First-principles data

Within PET-OMat-S+D3(BJ) (machine-learned potential), ordered In₀.₂Al₀.₈N (R3̄m, #166) (biaxial ε∥ = -0.8%, (0001) plane) is found to have a mean κ_lat (T = 300 K) of 18.97 W/(m·K), a κ_lat ⊥ c at room temperature of 22.01 W/(m·K), a c-axis lattice thermal conductivity at room temperature of 12.88 W/(m·K) and a κl,avg (300 K, no isotope scattering) of 18.98 W/(m·K). Within PET-OMat-S (machine-learned potential), ordered ZnSe₀.₅S₀.₅ (P4̄m2, #115) ((1+1) SL) is found to have a mean κ_lat (T = 300 K) of 15.76 W/(m·K), a κ_lat ⊥ c at room temperature of 16.31 W/(m·K), a c-axis lattice thermal conductivity at room temperature of 14.66 W/(m·K) and a κl,avg (300 K, no isotope scattering) of 16.48 W/(m·K). Al₃AsPSb (C222, #21) (-2% strain applied along the [010] axis) was studied in PET-OMat-S (machine-learned potential), where its mean κ_lat (T = 300 K) equals 20.88 W/(m·K) and its κl,avg (300 K, no isotope scattering) equals 21.15 W/(m·K). ClNa was studied in r²SCAN, where its mean κ_lat (T = 300 K) equals 7.172 W/(m·K) and its κl,avg (300 K, no isotope scattering) equals 7.339 W/(m·K). When it is measured, the thermal conductivity is 6.5 W/(m K) (halite, 298 K). 2H-S₂Sn was studied in rVV10 (remark: doubtful: two programs disagree under rVV10), where its mean κ_lat (T = 300 K) equals 7.760 W/(m·K), its c-axis lattice thermal conductivity at room temperature equals 2.166 W/(m·K) and its κl,avg (300 K, no isotope scattering) equals 7.886 W/(m·K). Measurements on S2Sn (P-3m1) find a thermal conductivity of 3.45 W/(m K) (nanostructure, 16 nm, in the basal plane, 295 K, microfabricated thermoelectric measurement platform). chalcopyrite MgN₂Si (+1.5% strain applied along the [110] axis) was studied in PET-OMat-S (machine-learned potential), where its mean κ_lat (T = 300 K) equals 47.31 W/(m·K), its κ_lat ⊥ c at room temperature equals 49.89 W/(m·K), its c-axis lattice thermal conductivity at room temperature equals 42.14 W/(m·K) and its κl,avg (300 K, no isotope scattering) equals 49.83 W/(m·K). Measurements on unstrained MgN2Si (Pna21) find a thermal conductivity of 23 W/(m K) (polycrystal, 300 K), a thermal conductivity of 21.9 W/(m K) (ceramic) and a thermal conductivity of 23 W/(m K) (ceramic, 300 K). ordered MgSe₀.₅Te₀.₅ (R3̄m, #166) (2 GPa) was studied in r²SCAN (remark: doubtful), where its mean κ_lat (T = 300 K) equals 3.472 W/(m·K), its κ_lat ⊥ c at room temperature equals 3.295 W/(m·K), its c-axis lattice thermal conductivity at room temperature equals 3.828 W/(m·K) and its κl,avg (300 K, no isotope scattering) equals 3.534 W/(m·K). ScGaAl2N4 (Cmmm) (-1% biaxial strain in the (100) plane) was studied in r²SCAN, where its mean κ_lat (T = 300 K) equals 17.05 W/(m·K) and its κl,avg (300 K, no isotope scattering) equals 17.15 W/(m·K).